Calculated properties

| formula | symmetry | system | experiment | functional | remark | result |
|---|---|---|---|---|---|---|
| Bi2RuFeO6 | R3, rhombohedral | - | - | LDA | - | total magnetic moment per atom 0.39 μB per atom |
| MgGeNP | P3m1 | +1% uniaxial strain along [11-20] | - | PBEsol | - | average strain perpendicular to the loading direction -0.219 % |
| Zn2SnGeN4 | Pc, monoclinic | under biaxial strain of -1% in the (010) plane | - | PET-OMat-S (machine-learned potential) | - | strain-induced change in total energy 2.302 meV atom⁻¹; half-trace of the in-plane stress tensor (compression negative) -2.855 GPa |
| wurtzite ZnTe | - | -2% uniaxial deformation along [0001] | unstrained ZnTe (F-43m): density = 5.636 g/cm³ (300 K); unstrained ZnTe (wurtzite, P63mc): a = 4.31, c = 7.09 Å (298 K) | PBEsol | - | lattice constant a 4.299 Å; cell length c 6.903 Å; density ρ 5.802 g cm⁻³; mean NN distance 2.609 Å; shortest Zn nearest-neighbour distance 2.609 Å; longest center-to-vertex distance in the Zn coordination polyhedron 2.621 Å |
| Pd | Fm-3m | - | volume = 14.71 Å³/atom (diffraction) | PBEsol | - | V/N 14.5 Å3/atom |
| TaNbO5 | I4mm, tetragonal | - | - | HSE06@PBE | - | theoretical lowest direct band-gap energy E_dir 3.170 eV |
| NbSbBr | P3m1, trigonal | under biaxial strain of +1% in the (0001) plane | - | PBE+D3(BJ) | - | average DOS within approximately ±0.2 eV of the Fermi level 0.768 states/eV per atom; average Fermi velocity 3.266 10⁵ m/s; strain-induced change in total energy 2.458 meV atom⁻¹; half-trace of the in-plane stress tensor (compression negative) 1.554 GPa |
| BiGaPAs | P3m1, trigonal | - | - | PET-OMat-S (machine-learned potential) | - | V/N 28.6 Å3/atom |
| TiW3C2 | P6_3/mmc, hexagonal | - | - | BLYP | doubtful: it includes the strain energy of another functional's geometry | formation energy from the elements 0.13 eV per atom |
| B2 PdMn | Pm-3m, cubic | - | - | PBEsol | not the ground state | total magnetic moment per atom 2.23 μB per atom |
| CoFe | Amm2, orthorhombic | under biaxial strain of -1.2% in the (100) plane | - | PBEsol | doubtful | strain-induced change in total energy 4.474 meV atom⁻¹ |
| Mo4SSeTe6 | Pm, monoclinic | -0.5% uniaxial deformation along [010] | - | MACE-MPA-0+D3(BJ) (machine-learned potential) | - | V/N 23.2 Å3/atom |
| WMoS2Se2 | P-6m2, hexagonal | under biaxial strain of +0.5% in the (0001) plane | - | PET-OMAD-S+D3(BJ) (machine-learned potential) | - | V/N 17.6 Å3/atom |
| IrPtAl2 | P4/mmm, tetragonal | - | - | revTPSS | - | average DOS within approximately ±0.2 eV of the Fermi level 0.236 states/eV per atom; average Fermi velocity 8.759 10⁵ m/s |
| BaAu3Ga4 | P4/mmm | - | - | RPBE | - | average DOS within approximately ±0.2 eV of the Fermi level 0.429 states/eV per atom |
| Al2Se3 | R3 | - | - | PBEsol | - | conduction-band effective mass 0.18 m₀ |